Calculated properties

| Crystal | Space group | Functional | Volume [Å³/atom] | lab value |
|---|---|---|---|---|
| C6H14ClNO3Zn | P-1 | r²SCAN+rVV10 | 8.6 | volume = 8.90 Å³/atom (150 K, diffraction) |